Computed values

At the GGA-PBEsol level, Au1 Cu3 Sn4 (P2/m) ((001) biaxial strain, ε = +1.5%) (remark: doubtful) shows an energy relative to the unstrained structure of 2.590 meV per atom.
At the HSE06@PBE level, ordered Hf₀.₅Zr₀.₅O₂ (I4₁/a) shows a calculated minimum direct band gap of 6.329 eV.
At the GGA-PBEsol level, an ultrathin sheet of niobium diselenide shows a work function φ of 5.6 eV.
At the r2SCAN meta-GGA level, Nb2 Ru4 Ta1 Ti1 (Amm2) shows a first-shell Ta bond distance (max.) of 3.302 Å.
According to PBE+U, F12 Mn3 P1 (Im-3m) has a formation energy from the elements of -2.9 eV atom⁻¹.
According to PBE+D3(BJ)-ATM, rutile titanium dioxide (-2.4% [001] uniaxial strain) has a frequency of the lowest Γ-point optical mode (negative values denote imaginary frequencies) of 87.18 cm⁻¹, an average electronic part of the relative permittivity of 7.682 and a mean long-wavelength refractive index of 2.772. As measured, unstrained TiO2 (rutile, P42/mnm) has an electronic permittivity of 7.3 (square of refractive index) and a refractive index of 2.903 (at 589 nm, higher of two principal indices).
At the rev-vdW-DF2 level, Mo1 Se2 Te2 V1 (P3m1) ((0001) biaxial strain, ε = +1.5%) shows a density of states N(E) averaged over approximately EF ± 0.2 eV of 0.299 states/eV per atom, a spin polarization near the Fermi level of -45.50 %, a maximum atom-resolved spin moment of 0.790 μB, an energy relative to the unstrained structure of 5.011 meV per atom and a half-trace of the in-plane stress tensor (compression negative) of 2.274 GPa.
At the GGA-PBEsol level, BaSrHf2O6 (Fm-3m) shows a formation energy from the elements of -3.5 eV atom⁻¹.
According to r2SCAN meta-GGA, LuTaO4 (Cmmm) has an average volume per atom of 13 Å3/atom. When LuTaO4 (P2/c) is measured, the volume is 11.92 Å³/atom (diffraction).
At the HSE06@PBE level, an ultrathin sheet of ordered Sn₀.₅Ge₀.₅S (fixed SnGeSe₂ cell) shows a calculated energy gap of 2.1 eV.
At the PBE+SOC level, iridium monosilicide (F-43m) (at p = 12 GPa) shows a density of states N(E) averaged over approximately EF ± 0.2 eV of 0.383 states/eV per atom and a mean Fermi speed of 7.924 10⁵ m/s.
According to GGA-PBE, Al1 B6 Sb7 (Cm) (uniaxial ε_[100] = +2.4%, ε⊥ = 0) has an avg. NN distance rNN of 2.333 Å, a minimum first-shell distance around Sb of 2.301 Å and a first-shell Sb bond distance (max.) of 2.631 Å.
According to GGA-PBE, ordered CdS₀.₇₅Se₀.₂₅ (Pmm2) has an average volume per atom of 27 Å3/atom.
At the GGA-PBEsol level, an ultrathin sheet of Re2 S3 Se3 W1 (-1% equibiaxial in-plane strain) shows an energy relative to the unstrained structure of 2.645 meV per atom and a mean normal membrane stress (tension positive) of -1.368 N/m.
According to HSE03, Ca2ScTaO6 (P4/mmm) has a calculated energy gap of 3.0 eV.
According to GGA-PBEsol, Ag5 Cu1 Sn2 (Pmm2) ((001) biaxial strain, ε = -3%) has a density of states N(E) averaged over approximately EF ± 0.2 eV of 0.275 states/eV per atom and a half-trace of the in-plane stress tensor (compression negative) of -3.530 GPa.
At the rev-vdW-DF2 level, C3 Ge1 Sn4 (P3m1) shows an a of 3.712 Å, a c of 12.75 Å, a volumetric mass density of 6.370 g/cm^3, an avg. NN distance rNN of 2.260 Å, a minimum first-shell distance around C of 2.207 Å and a first-shell C bond distance (max.) of 2.250 Å.
According to GGA-PBEsol, As2 Au1 Mn1 Sr1 (I-4m2) (+5.4% [001]/[100] shear strain) has a density of states N(E) averaged over approximately EF ± 0.2 eV of 0.272 states/eV per atom, a spin polarization near the Fermi level of 47.67 %, a maximum atom-resolved spin moment of 3.673 μB, an energy relative to the unstrained structure of 2.585 meV per atom and a shearing stress of 0.798 GPa.
At the AM05 level, SrTiN2 (P4/nmm) (at 20 GPa) (remark: doubtful) shows a CBM effective mass of 0.15 m0.
At the GGA-PBE level, Ge3 Hf1 O8 (Amm2) (remark: doubtful: it includes the strain energy of another functional's geometry) shows a formation energy from the elements of -1.9 eV atom⁻¹.
At the GGA-PBEsol level, GaIn3As3Sb (Pmm2) (remark: doubtful) shows a Debye temperature (elastic) of 230.0 K.
At the HSE06@PBE level, ZrSiO4 (Cmmm) shows a calculated minimum direct band gap of 3.399 eV.
At the r²SCAN+D3(BJ) level, Br1 Mo1 Te4 (P-1) (at p = 1 GPa) shows an a of 6.811 Å, a unit-cell edge length b of 7.731 Å, a c of 7.758 Å, a volumetric mass density of 6.499 g/cm^3, an avg. NN distance rNN of 2.752 Å and a minimum first-shell distance around Br of 2.947 Å.
According to r²SCAN+rVV10, zinc-blende InSb (F-43m) has a GH of 22.15 GPa, a Hill-averaged Young's modulus of 57.09 GPa, a C11 of 64.50 GPa, a C12 of 35.25 GPa, a C44 of 29.26 GPa and a Voigt-Reuss-Hill Poisson ratio ν_VRH of 0.289. Experimentally, it has a shear modulus of 24.2 GPa (zincblende, isotropic polycrystal average), a Young's modulus of 61.9 GPa (zincblende, isotropic polycrystal average), a C11 of 67.2 GPa (ZnS type, single crystal, adiabatic), a C12 of 36.7 GPa (zincblende, 298 K), a C44 of 30.2 GPa (cubic ZnS structure) and a Poisson's ratio of 0.298 (isotropic average of measured elastic constants).